PbFCl-type zirconium oxide sulfide, uniaxial strain ∥ [110]: -3% / GGA-PBEsol / volume per atom: 13.2 Å³ per atom [measured: unstrained ZrOS (P213): volume 15.40 Å³/atom (diffraction)]
WVSe4 (P-6m2), -1.5% uniaxial strain along [1-100] / vdW-DF-cx / calculated electronic band gap: 0.00 eV
Li₂HfWO₆ (C2), +1.6% strain along the [001] axis, no transverse cell relaxation / CHGNet 0.3.0 (machine-learned potential) / strain energy per atom: 0.779 meV per atom / σ (uniaxial, tension positive): 1.154 GPa
BaSrTi₂O₆ (BST 50/50) (Amm2), uniaxial strain ∥ [010]: +3% / PET-OMAD-S (machine-learned potential) / strain energy per atom: 7.238 meV per atom / σ (uniaxial, tension positive): 6.255 GPa
Ca3Ag3P2As (P-6) / GGA-PBE (remark: without LO-TO splitting) / ω_max(Γ): 242 cm⁻¹
Si₅Ge₃ (P4̄3m), P = 1.5 GPa / GFN1-xTB (tight binding) / volume per atom: 22.4 Å³ per atom
CaMgZn₄As₄ (P2/m) / PBEsol+D3(BJ) / lowest zone-center optical phonon frequency (negative if imaginary): 58.26 cm⁻¹
Mg₂GeTiO₆ (Cc) / SevenNet-l3i5+D3(BJ) (machine-learned potential) / lowest zone-center optical phonon frequency (negative if imaginary): 73.04 cm⁻¹